First-principles data

orthorhombic Sc4AsTe3 (Cmmm) was studied in DFT (PBEsol), where its theoretical electronic band gap equals 0.00 eV.

Within GW (G0W0 from HSE06), triclinic V2Mn3O8 (P-1) (on the lattice of Zn3V2O8) is found to have a theoretical electronic band gap of 2.55 eV.

Within SCAN, hexagonal InCu (P6/mmm) is found to have a theoretical electronic band gap of 0.00 eV.

Within WC, ilmenite-type SnZnO3 (R-3) (+3.6% uniaxial strain along [0001], other dimensions held) is found to have a theoretical electronic band gap of 1.10 eV. In experiments on unstrained SnZnO3 (R-3), the band gap is 3.7 eV (powder, optical absorption).

monoclinic ZnCaAs (C2/m) was studied in r²SCAN+rVV10+SOC, where its theoretical electronic band gap equals 0.58 eV.

Within hybrid DFT (HSE06), rhombohedral Al5In2Sb4As3 (R3m) is found to have a theoretical electronic band gap of 1.02 eV.

Within hybrid DFT (HSE06), tetragonal SnSrC (P4/nmm) is found to have a theoretical electronic band gap of 0.00 eV.

Within r²SCAN+SOC, Hf2MoN3 (Immm) is found to have a theoretical electronic band gap of 0.00 eV.

cristobalite-like GeSe2 (I-42d) was studied in r²SCAN0, where its theoretical electronic band gap equals 3.10 eV. In the lab, GeSe2 (amorphous) shows an optical gap of 2.2 eV (optical absorption).

Within HSEsol, InGaZnO4 (R3m) is found to have a theoretical electronic band gap of 2.84 eV. In experiments on InGaZnO4 (R-3m), the band gap is 3.27 eV (powder, optical gap).

Within hybrid DFT (HSE06), AlInGa2P3As (Cm) is found to have a theoretical electronic band gap of 2.06 eV.

trigonal ZrKRbF6 (P312) was studied in DFT (PBEsol), where its theoretical electronic band gap equals 7.05 eV.

orthorhombic AlCo5 (Amm2) was studied in DFT (PBEsol), where its theoretical electronic band gap equals 0.00 eV.

ZnV2O6 (C2) (+0.75% biaxial strain in the (100) plane) was studied in B3LYP, where its theoretical electronic band gap equals 4.37 eV. When unstrained ZnV2O6 (C2/m) is measured, the band gap is 2.09 eV (powder, diffuse reflectance).

D03 Fe3Ge was studied in WC, where its theoretical electronic band gap equals 0.00 eV.

Within DFT (LDA), monoclinic ordered Cs0.25Rb0.25K0.5I (P2/m) (at 4 GPa) is found to have a theoretical electronic band gap of 3.65 eV.

cubic PtCo3 (Pm-3m) was studied in HISS (remark: doubtful: the cell isn't fully relaxed), where its theoretical electronic band gap equals 0.00 eV.

Within DSH, tetragonal ordered GaMo0.5W0.5O4F (P-4m2) is found to have a theoretical electronic band gap of 6.69 eV.

orthorhombic Zn2CdCaS4 (Amm2) (-1.5% uniaxial strain along [100]) was studied in r²SCAN+D4, where its theoretical electronic band gap equals 2.14 eV.

Within hybrid DFT (HSE06), monoclinic Al4Rh2Ru4NbTi (C2/m) is found to have a theoretical electronic band gap of 0.00 eV.

Within hybrid DFT (HSE06), orthorhombic Ag2RbCl3 (Immm) is found to have a theoretical electronic band gap of 2.86 eV.

orthorhombic Ga6NP5 (Pmm2) was studied in DFT (r2SCAN), where its theoretical electronic band gap equals 0.51 eV.

monoclinic ZnBa2O2BrCl (Cm) was studied in hybrid DFT (HSE06), where its theoretical electronic band gap equals 5.33 eV.

Within hybrid DFT (HSE06), full-Heusler SnPd2Sc (+3% uniaxial strain along [001], other dimensions held) is found to have a theoretical electronic band gap of 0.00 eV. Measurements on unstrained SnPd2Sc (BiF3 type, Fm-3m) find a band gap of 0 eV (a metal, no gap).

hexagonal Li2Ni3Ba (P6/mmm) was studied in hybrid DFT (HSE06), where its theoretical electronic band gap equals 0.00 eV.

tetragonal Al5Co4Ru (P4/mmm) was studied in r²SCAN+rVV10, where its theoretical electronic band gap equals 0.00 eV.

Within hybrid DFT (HSE06), monoclinic Ag2PtNiO4 (P2/m) (-1.5% uniaxial strain along [010]) is found to have a theoretical electronic band gap of 1.86 eV.

NbWAl (Fmm2) was studied in vdW-DF, where its theoretical electronic band gap equals 0.00 eV.

Within DFT (r2SCAN), rhombohedral Sn2AlLiO6 (R3) is found to have a theoretical electronic band gap of 3.27 eV.

Within DFT (PBEsol), MgZnCd5Te7 (Cm) is found to have a theoretical electronic band gap of 0.90 eV.

Within HSE06+D3(BJ), rhombohedral MgTe (R-3m) (+0.5% biaxial strain in the (0001) plane) is found to have a theoretical electronic band gap of 2.45 eV. In experiments on unstrained MgTe (phase not stated), the band gap is 3.5 eV (approximate value).

monoclinic ZrAuAsO5 (C2/c) was studied in r²SCAN+rVV10, where its theoretical electronic band gap equals 2.21 eV.